Simulation summary

- Ti3CoS6 (space group R-3, no. 148): r2SCAN formation energy per atom -1.4 eV per atom
- wurtzite gallium nitride (space group P63mc, no. 186): HSE06 computed minimum vertical gap between the valence and conduction bands 3.20 eV [measured: band gap = 3.5 eV (wurtzite)]
- Rb2PbCrBr6 (space group P-1): r2SCAN+rVV10 formation energy per atom -1.4 eV per atom
- silver aluminum selenide (space group R-3m, no. 166): r2SCAN formation energy per atom -0.6 eV per atom
- ScCrO3 (space group R3c): HSE06 computed bandgap 4.6 eV
- AuCs2I7 (space group I4/mmm, no. 139): r2SCAN+rVV10 formation energy per atom -0.8 eV per atom
- Zn6Pm (space group I4/mmm, no. 139): r2SCAN (remark: 4f moments left out) magnetization M 0.0 μ_B/atom
- Os3Re4B3 (space group P63mc, no. 186): r2SCAN formation energy per atom -0.1 eV per atom
- GeBrCl (space group Pmn21, no. 31): rev-vdW-DF2 magnetization M 0.0 μ_B/atom
- ordered Cs0.5Na0.5Cu3S2 (space group R3m, no. 160): r2SCAN magnetization M 0.0 μ_B/atom
- Tl2Hg2Ba (space group P42/mnm, no. 136): r2SCAN volume 30 Å³/atom [measured: volume = 28.95 Å³/atom (293 K, diffraction)]
- Fe(OH)Cl2·H2O (space group P1, no. 1): r2SCAN magnetization M 0.0 μ_B/atom
- LiLaSi (space group I41md): r2SCAN G 22 GPa, E-modulus 59 GPa
- Co8Fe4Y (space group I4/mmm, no. 139): r2SCAN maximum magnetic moment on an individual atom 2.93 μ_B, μ_0M_s 1.77 T, unsigned degree of spin polarisation at EF 68 %, E(lowest non-FM order) − E(FM) 199.4 meV per magnetic atom
- Fe2K3Cs4F11 (space group I4/mmm, no. 139): r2SCAN+U formation energy per atom -2.8 eV per atom
- SrIF (space group R-3m): rev-vdW-DF2 formation energy per atom -2.8 eV per atom
- TaLi3S4 (space group P2/c, no. 13): r2SCAN formation energy per atom -1.4 eV per atom
- V2Mg3O5 (space group C2/m, no. 12): r2SCAN density 4.45 g/cm^3, cohesion energy 5.54 eV per atom
- ZnPd2Ni (space group P4/mmm, no. 123): r2SCAN formation energy per atom -0.3 eV per atom
- TaAlP2N6 (space group C2/c, no. 15): HSE06 computed minimum vertical gap between the valence and conduction bands 2.16 eV
- Ba2Cu3P4 (space group Ibam): r2SCAN computed bandgap 0.0 eV
- MnO (space group P3): r2SCAN+U volume 13 Å³/atom [measured: MnO (Fm-3m): volume = 10.96 Å³/atom (diffraction)]
- lithium metatitanate (space group C2/m, no. 12), nonmagnetic calculation: r2SCAN+U density 3.44 g/cm^3 [measured: Li2TiO3 (β, C2/c): density = 3.413 g/cm³ (ceramic, biphasic sample, nominal 20 mol% Li2TiO3 in Li4SiO4, XRD Rietveld refinement)]
- EuCu (space group Pnma): r2SCAN+U, with Eu²⁺ and U = 5 eV r2SCAN+U energy of the lowest unoccupied 4f state 8.4 eV, uppermost filled 4f level position calculated with r2SCAN + Hubbard U -2.0 eV
- CsLaHf2O6 (space group Cmmm): r2SCAN formation energy per atom -3.5 eV per atom
- lithium hexafluorosilicate (space group P312, no. 149): an optimally tuned hybrid computed bandgap 14.9 eV
- NaCrBr3 (space group Pnma): HSE06+D3 computed minimum vertical gap between the valence and conduction bands 2.08 eV, density 4.30 g/cm^3
- Zn3Sn2ON4 (space group Cmc21): r2SCAN formation energy per atom -0.4 eV per atom
- AuPt3Pu2 (space group R-3m, no. 166): PBE density 17.80 g/cm^3, E_compound − E_competing phases 40 meV atom⁻¹, cohesion energy 5.12 eV per atom, DOS at EF 3.09 per eV per atom
- silver hexachloroplatinate (space group R-3, no. 148): optB86b-vdW volume 22 Å³/atom
- Sc4NiSb4 (space group Immm): r2SCAN formation energy per atom -1.0 eV per atom
- PtMgCa (space group Pnma, no. 62): r2SCAN density 6.64 g/cm^3, E_compound − E_competing phases -67 meV atom⁻¹, cohesion energy 4.03 eV per atom, DOS at EF 0.34 per eV per atom